Calculated properties

According to PBEsol, PbZrO3 (Pm-3m) (at 6 GPa) has a volume of 13.8 Å³/atom. Experiment gives PbZrO3 (Pbam) at ambient pressure a volume of 14.25 Å³/atom (300 K, diffraction). According to revTPSS, HfSn2SiO8 (Cmmm) ((001)-plane biaxial strain: +3%) has a volume of 11.7 Å³/atom. At the PBE level, Sn3GeSi2N8 (Pm) (+1% biaxial strain in the (001) plane) shows a volume of 14.2 Å³/atom. According to PET-MAD-S 1.6+D3(BJ) (machine-learned potential), LuYAl2O6 (R32) ((0001)-plane biaxial strain: -1%) has a volume of 9.7 Å³/atom. At the PBEsol level, ordered PbGe0.5Si2.5 (Cm) (ε_[010] = -2%, uniaxial) shows a volume of 24.1 Å³/atom. At the WC level, Ca2ZrTiO6 (I4/m) shows a volume of 12.1 Å³/atom. According to PBEsol, GaAl3P3As (R3m) (ε_[0001] = +2%, uniaxial) has a volume of 21.2 Å³/atom. According to PET-MAD-S 1.6 (machine-learned potential), TiRuCN (R3m) has a volume of 10.3 Å³/atom. At the PBE level, MoFeB8 (C2/m) shows a volume of 8.0 Å³/atom. According to PET-MAD-S 1.6 (machine-learned potential), MgRu6As2P2 (Amm2) has a volume of 14.3 Å³/atom. According to PET-OMat-S (machine-learned potential), cubic caesium lead chloride ((111)-plane biaxial strain: +0.8%) has a volume of 37.9 Å³/atom. When unstrained CsPbCl3 (Pm-3m) is measured, the volume is 35.22 Å³/atom (diffraction). According to EAM (force field), Fe3PtNi2 (C2/m) (+1% biaxial strain in the (001) plane) has a volume of 11.6 Å³/atom. According to LAK, WC-type NbN (P-6m2) has a volume of 11.4 Å³/atom. As measured, NbN (P-6m2) has a volume of 10.44 Å³/atom (diffraction). At the PBEsol level, α-LiH2N (6 GPa) shows a volume of 6.6 Å³/atom. In experiments on LiH2N (I-4) at ambient pressure, the volume is 8.15 Å³/atom (diffraction). According to LDA, YSc2InN4 (I4/mmm) has a volume of 12.1 Å³/atom. At the PBE level, lonsdaleite germanium ((0001)-plane biaxial strain: -1.2%) shows a volume of 23.6 Å³/atom. As measured, unstrained Ge (Fd-3m) has a volume of 22.64 Å³/atom (298 K, diffraction). According to PET-MAD-S 1.6 (machine-learned potential), Hf2Ni2Sn (P4/mbm) (ε_[100] = +2.25%, uniaxial) has a volume of 16.8 Å³/atom. According to PBEsol, cubic indium digermanate (2 GPa) has a volume of 10.5 Å³/atom. When In2Ge2O7 (C2/m) at ambient pressure is measured, the volume is 12.73 Å³/atom (300 K, diffraction). At the PBE level, LaGdO2Se (P3m1) shows a volume of 19.6 Å³/atom. According to PET-MAD-S 1.6 (machine-learned potential), α-Si3N4 (P31c) (-3% biaxial strain in the (0001) plane) has a volume of 10.0 Å³/atom. In the lab, unstrained Si3N4 (P31c) shows a volume of 10.49 Å³/atom (diffraction). At the GFN1-xTB (tight binding) level, ordered Sn0.2Si0.8C (R3m) ((0001)-plane biaxial strain: +3%) shows a volume of 12.2 Å³/atom. At the PBEsol level, Ti2CoNi3Si6 (Amm2) (ε_[001] = +2%, uniaxial) shows a volume of 13.7 Å³/atom. According to GFN1-xTB (tight binding), ordered W0.5Mo0.5S2 (P-6m2) ((0001)-plane biaxial strain: +2%) has a volume of 17.9 Å³/atom. According to PET-OMat-S (machine-learned potential), 4H-carborundum ((0001)-plane biaxial strain: +1%) has a volume of 10.7 Å³/atom. In the lab, unstrained SiC (R3m) shows a volume of 10.33 Å³/atom (diffraction). At the PBEsol level, InGaAl3As5 (Imm2) shows a volume of 23.9 Å³/atom. At the PBEsol level, Cu (copper) shows a volume of 11.4 Å³/atom. As measured, Cu (Fm-3m) has a volume of 11.81 Å³/atom (diffraction). According to PBE, spinel Lu2CdS4 ((001)-plane biaxial strain: +0.8%) has a volume of 24.7 Å³/atom. Experiment gives unstrained Lu2CdS4 (Fd-3m) a volume of 23.41 Å³/atom (diffraction). According to PBEsol, Pb2SnTiO6 (R3m) has a volume of 13.0 Å³/atom. At the LDA level, AlInGa2S6 (R3) (ε_[11-20] = +1.5%, uniaxial) shows a volume of 18.4 Å³/atom. At the PBE+U level, Sn2TiSiO8 (I-4m2) shows a volume of 11.8 Å³/atom. At the PBE level, sodalite-type C4A3 ((001)-plane biaxial strain: -3%) shows a volume of 14.8 Å³/atom. Measurements on unstrained Ca4Al6O13 (I-43m) find a volume of 15.12 Å³/atom (diffraction). According to LDA, RbNaPb2Cl6 (P4/mmm) (at 1.5 GPa) has a volume of 31.6 Å³/atom.